DFT results

formula & symmetry & system & experimental value & method & remark & result \\
\hline
monoclinic Na3Mg2BiO6 & C2/m, monoclinic & neutral interstitial Li atom, supercell of 36 atoms & - & MS-PBEl & - & theoretical widest gap near the Fermi level 2.657 eV; theoretical gap between filled and empty levels 0.000 eV \\
rhombohedral RaB2SnO6 & R-3, rhombohedral & neutral Sn monovacancy, supercell of 40 atoms & - & HSE & - & theoretical widest gap near the Fermi level 3.739 eV; net spin moment of the cell 4 μB; largest spin moment on one atom 0.394 μB \\
scheelite-type BaWO4 & I41/a & Ca substituting for Ba, 1 in 4 & - & HSE & - & theoretical widest gap near the Fermi level 6.223 eV; theoretical gap between filled and empty levels 6.223 eV \\
monoclinic Mg2Ga3AlO8 & C2/m, monoclinic & neutral O monovacancy (next to 2 Ga and 2 Mg), supercell of 28 atoms & - & DD-RSH-CAM & - & theoretical widest gap near the Fermi level 3.921 eV; theoretical gap between filled and empty levels 3.921 eV \\
monoclinic B5N3As2 & Cm, monoclinic & - & - & HSE & - & theoretical widest gap near the Fermi level 0.728 eV; theoretical gap between filled and empty levels 0.728 eV \\
tetragonal BaTiO3 & - & Zr atom occupying a Ti lattice site, on 1 of 8 sublattice sites & undoped BaTiO3 (P4mm): band gap = 3.2 eV & HSE & - & theoretical widest gap near the Fermi level 3.470 eV; theoretical gap between filled and empty levels 3.470 eV \\
monoclinic Cd2Zn3S2Se3 & Cm, monoclinic & neutral antisite S on the Se sublattice (next to 4 Zn), supercell of 30 atoms & - & HSE & - & theoretical widest gap near the Fermi level 1.752 eV; theoretical gap between filled and empty levels 1.752 eV \\
β-CuCNS & P6_3mc, hexagonal & Bi atom occupying a Cu lattice site, on 1 of 8 sublattice sites & undoped CuCNS (P63mc): band gap = 3.6 eV & HSE & - & theoretical widest gap near the Fermi level 1.493 eV; theoretical gap between filled and empty levels 1.493 eV \\
BiIn2SbTe6 & Cm & S substituting for Te (site 6 of 6), 1 in 18 & - & r2SCANh & - & theoretical widest gap near the Fermi level 0.475 eV; theoretical gap between filled and empty levels 0.475 eV \\
Co2P2O7 & P21/c & neutral O vacancy (site 1 of 4), 44-atom cell & - & M05-2X & not the ground state & theoretical widest gap near the Fermi level 9.304 eV; theoretical gap between filled and empty levels 9.304 eV; net spin moment of the cell 24 μB; largest spin moment on one atom 2.826 μB \\
monoclinic Mg5Zn3O8 & P2/m, monoclinic & neutral O monovacancy (site 2 of 4), supercell of 32 atoms & - & B1WC & - & theoretical widest gap near the Fermi level 2.905 eV; theoretical gap between filled and empty levels 2.905 eV \\
Na3InP2O8 & C2/m & Ge substituting for P, 1 in 8 & - & r2SCAN0 & doubtful & theoretical widest gap near the Fermi level 3.679 eV \\
trigonal Ga8TeSe4S3 & P3m1, trigonal & Sn atom occupying a Ga lattice site (site 1 of 8), on 1 of 24 sublattice sites & - & DD-r2SCANH & doubtful & theoretical widest gap near the Fermi level 0.769 eV; theoretical gap between filled and empty levels 0.769 eV; net spin moment of the cell 1 μB; largest spin moment on one atom 0.189 μB \\
AgGa2S3I & Cm & Se substituting for S (next to 2 Ag and 2 Ga), 1 in 15 & - & HISS & - & theoretical widest gap near the Fermi level 2.505 eV; theoretical gap between filled and empty levels 2.505 eV \\
orthorhombic CsB2TaO6 & Pmn2_1, orthorhombic & P atom occupying an O lattice site (site 1 of 4), on 1 of 24 sublattice sites & - & HSE & - & theoretical widest gap near the Fermi level 1.347 eV; theoretical gap between filled and empty levels 1.347 eV; net spin moment of the cell 1 μB; largest spin moment on one atom 0.504 μB \\
monoclinic In8Te4Se3S & Pm, monoclinic & - & - & r2SCANh & - & theoretical widest gap near the Fermi level 1.095 eV; theoretical gap between filled and empty levels 1.095 eV \\
tetragonal Cs2NbSBr5 & I4mm, tetragonal & O atom occupying a S lattice site, on 1 of 4 sublattice sites & - & HSE & - & theoretical widest gap near the Fermi level 2.432 eV; theoretical gap between filled and empty levels 2.432 eV \\
tetragonal Rb3AuBr2 & I4/mmm, tetragonal & - & - & HSE & - & theoretical widest gap near the Fermi level 3.485 eV; theoretical gap between filled and empty levels 3.485 eV \\
delafossite CuAlO2 & R-3m, rhombohedral & W atom occupying an Al lattice site, on 1 of 13 sublattice sites & - & HSE & - & theoretical widest gap near the Fermi level 2.033 eV; theoretical gap between filled and empty levels 2.033 eV; net spin moment of the cell 3 μB; largest spin moment on one atom 1.649 μB \\
In4S5Br & - & sheet, middle pair & - & HSE & - & theoretical widest gap near the Fermi level 2.131 eV; theoretical gap between filled and empty levels 0.198 eV \\
orthorhombic Cs2PtSSe & Imm2, orthorhombic & Rb atom occupying a Cs lattice site, dopant: Rb, 25% & - & DFT-LDA & - & theoretical widest gap near the Fermi level 0.924 eV; theoretical gap between filled and empty levels 0.924 eV \\
trigonal Zn8S3Se3Te2 & P3m1, trigonal & As atom occupying a Te lattice site (site 1 of 2), on 1 of 6 sublattice sites & - & DD-RSH-CAM & - & theoretical widest gap near the Fermi level 1.259 eV; theoretical gap between filled and empty levels 0.000 eV \\
trigonal Se & - & - & band gap = 1.8 eV (0 K) & r2SCAN+rVV10 & - & theoretical widest gap near the Fermi level 1.060 eV; theoretical gap between filled and empty levels 1.060 eV \\
Sr2ZnO2I2 & - & sheet & - & HSEsol & - & theoretical widest gap near the Fermi level 3.096 eV; theoretical gap between filled and empty levels 3.096 eV \\